Simulation summary

[Stillinger-Weber (force field)] Zn₂SSe (P4̄m2), -3% equibiaxial strain in (001), other strain components zero: E_strain = 23.88 meV/atom, mean in-plane stress (negative in compression) = -6.652 GPa
[DFT-PBEsol] AuCuGe₂ (P3̄m1) (remark: without LO-TO splitting): highest phonon wavenumber at q = 0 (without LO–TO splitting) = 234 cm-1
[DFT-PBE] Ca₄TeS₃ (Pm3̄m): static εr = 16.6
[rev-vdW-DF2] δ-hafnium nitride: density of states within about 0.2 eV of the Fermi energy = 0.308 states/eV per atom, average electron speed at the Fermi level = 10.76 10⁵ m/s, direction-averaged Drude plasma frequency = 9.213 eV, bulk resistivity × MFP, directional mean = 6.576 10⁻¹⁶ Ω m²; vs experiment: HfN (Fm-3m): plasma energy 8.01 eV (film, 295 K, Drude-Lorentz fit to published optical spectra)